{"formula": "NaMnO2 (sodium manganese dioxide)", "sg": "P-1, triclinic", "observed": "ordered moment 2.92 μB (for Mn, neutron powder diffraction)", "xc": "WC", "largest spin moment on one atom [μB]": 3.404}
{"formula": "HfSnS2Se2", "sg": "P3m1, trigonal", "case": "Fe incorporated on the Sn sublattice (Fe_Sn), 1 in 4", "xc": "rev-vdW-DF2", "largest spin moment on one atom [μB]": 1.640}
{"formula": "SnCrTe3", "case": "2D slab", "xc": "HSE", "largest spin moment on one atom [μB]": 3.367}
{"formula": "Gd4LuSc3O12", "sg": "P-1, triclinic", "xc": "HSE", "largest spin moment on one atom [μB]": 6.867}
{"formula": "Mn2ZrSnO6", "sg": "R3", "xc": "LDA+U", "remark": "not the ground state", "largest spin moment on one atom [μB]": 4.482}
{"formula": "A15 vanadium-gallium", "case": "Cd incorporated on the Ga sublattice (Cd_Ga), 1 in 8", "xc": "GGA-PBE", "largest spin moment on one atom [μB]": 0.000}
{"formula": "Ga2CS", "sg": "R3m, rhombohedral", "case": "neutral Ga vacancy (V_Ga) (3-fold site), 28-atom cell", "xc": "GGA-PBEsol", "largest spin moment on one atom [μB]": 0.247}
{"formula": "HfTi2VO8", "sg": "P2/m, monoclinic", "xc": "WC", "largest spin moment on one atom [μB]": 0.942}
{"formula": "MnZnS2", "sg": "P3m1, trigonal", "case": "(11-20) facet, 3.8 Å film", "xc": "r²SCAN", "remark": "not the ground state", "largest spin moment on one atom [μB]": 4.403}
{"formula": "B2 potassium chloride", "sg": "Pm-3m, cubic", "case": "O incorporated on the Cl sublattice (O_Cl), 1 in 16", "xc": "LDA", "remark": "doubtful: differences from other cells or methods may come from unequal k-meshes, smearings or other settings", "largest spin moment on one atom [μB]": 0.985}
{"formula": "MnFeGa2F10", "sg": "C2/m, monoclinic", "xc": "GGA-PBEsol", "largest spin moment on one atom [μB]": 4.645}
{"formula": "HfVO4", "sg": "Cmmm, orthorhombic", "case": "(010) facet, 6.7 Å film", "xc": "GGA-PBE", "largest spin moment on one atom [μB]": 1.074}
{"formula": "VF4 (vanadium tetrafluoride)", "sg": "P2_1/c, monoclinic", "case": "2D slab, 1 layer", "xc": "LDA", "largest spin moment on one atom [μB]": 1.069}
{"formula": "NiCu", "sg": "P-6m2, hexagonal", "xc": "GGA-PBEsol", "remark": "doubtful", "largest spin moment on one atom [μB]": 0.135}
{"formula": "Ni2GeO4 (nickel germanate)", "sg": "Fd-3m, cubic", "observed": "ordered moment 2.2 μB (spinel, for Ni, neutron diffraction)", "xc": "LDA", "remark": "doubtful", "largest spin moment on one atom [μB]": 1.518}
{"formula": "GeSi2N4", "sg": "P2_1/m, monoclinic", "case": "neutral Ge vacancy (V_Ge), 28-atom cell", "xc": "GGA-PBE", "remark": "doubtful", "largest spin moment on one atom [μB]": 0.615}
{"formula": "CuCrS2", "sg": "R3m", "observed": "ordered moment 2.37 μB (for Cr, by neutron diffraction)", "xc": "GGA-PBEsol", "largest spin moment on one atom [μB]": 2.815}
{"formula": "MnNiSeTe", "sg": "P3m1, trigonal", "case": "(11-20) facet, 5.8 Å film", "xc": "GGA-PBE", "largest spin moment on one atom [μB]": 3.381}
{"formula": "Ti3MnO8", "sg": "P63mc", "xc": "PBE+U", "largest spin moment on one atom [μB]": 3.137}
{"formula": "HfTiV2O8", "sg": "Pm, monoclinic", "xc": "revTPSS", "largest spin moment on one atom [μB]": 0.955}
{"formula": "Li4Nb3Mn3Te2O16", "sg": "Cm, monoclinic", "xc": "r2SCAN+rVV10", "remark": "not the ground state", "largest spin moment on one atom [μB]": 4.098}
{"formula": "CoNiTi2O6", "sg": "R3, rhombohedral", "xc": "r²SCAN", "largest spin moment on one atom [μB]": 2.521}
{"formula": "VSnSe2S2", "case": "2D slab", "xc": "LDA", "largest spin moment on one atom [μB]": 0.002}
{"formula": "α-gallium nitride", "case": "neutral Ga vacancy (V_Ga), 36-atom cell", "xc": "GGA-PBEsol", "largest spin moment on one atom [μB]": 0.441}